Simulation summary

Task: estimate the DFT (PBE) result for H(i)^0 in GaInO3 in R-3, #148 (supercell size: 40 atoms, reference: pure elements).
Answer: E_f 0.9 eV

Task: estimate the SevenNet-0 (machine-learned potential) result for W3Ag in Fm-3m, #225 (remark: doubtful: the cell is unstable against strain in DFT).
Answer: Voigt–Reuss–Hill shear modulus 24.24 GPa, VRH-averaged elastic modulus E 70.60 GPa, Poisson's ratio (Hill) 0.456, longitudinal sound velocity vl (polycrystalline) 4.261 km s⁻¹, transverse sound velocity vt of the polycrystalline aggregate 1.208 km s⁻¹ and Debye temperature ΘD from the average sound velocity 161.2 K

Q: What does DFT (PBEsol) give for a film, in (10-10) orientation, of MgO (roughly 14 Å in thickness, outermost Mg sites occupied by Cu)?
A: The mean nearest-neighbour (NN) spacing is 1.925 angstrom, the geometric thickness (center to center of the outermost atoms) is 12.16 angstrom and the distance from a substituent to the closest unsubstituted atom of the slab is 1.833 angstrom.

Task: estimate the DFT (PBEsol) result for the (110) surface of NiO in Fm-3m (7.3 Å film) (remark: not the ground state; doubtful).
Answer: density of states N(E) averaged over approximately EF ± 0.2 eV 0.747 states/eV per atom, spin polarisation near the Fermi level -16.62 % and maximum local spin moment 1.132 μ_B

Task: estimate the r2SCAN+rVV10 result for In(Mo) (next to 6 Se) in MoNbSSe3 in P3m1, #156 (1 of 6 replaced).
Answer: lattice parameter a 3.393 angstrom, c lattice constant 25.58 angstrom, mean distance between the dopant and its 6 nearest neighbours 2.753 angstrom and relative change in mean atomic volume 2.304 %

Q: What does SevenNet-l3i5 (machine-learned potential) give for Cs4AgAu3O4 in Fmm2?
A: The volume per atom is 29 Å³ per atom.

Task: estimate the DFT (PBEsol) result for Bi(Sn) (site 1 of 2) in Si3GeSn2 in P3m1, #156 (with 12.5% bismuth) (remark: doubtful).
Answer: density of states N(E) averaged over approximately EF ± 0.4 eV 0.153 states/eV per atom

Task: estimate the HSE06@PBE result for the (11-20) surface of Li2GeWO6 in R-3, #148 (d_slab = 10.1 Å).
Answer: E_vac − E_CBM 4.0 eV

Q: What does HSE06@PBE give for InGaN2 in Pmn21?
A: The calculated Eg^dir is 1.490 eV.
Experimentally, In0.5Ga0.5N (alloy, wurtzite, P63mc) has a band gap of 1.75 eV (film, 295 K, optical absorption).

Task: estimate the DFT (PBEsol) result for W substituting for Ta in Li2TaNbO6 in R3 (1 in 4).
Answer: lattice parameter a 5.142 angstrom, c lattice constant 13.76 angstrom, mean distance between the dopant and its 6 nearest neighbours 1.941 angstrom and relative change in mean atomic volume -0.104 %

Q: What does HSE06@PBE give for Ga7AlP8 in P3m1?
A: The calculated largest Eg near the Fermi energy is 2.127 eV and the calculated highest occupied to lowest unoccupied eigenvalue gap is 2.127 eV.

Task: estimate the PBE0@PBE result for the (110) surface of cubic K2SiF6 (d_slab = 8.6 Å).
Answer: ionisation energy 10.6 eV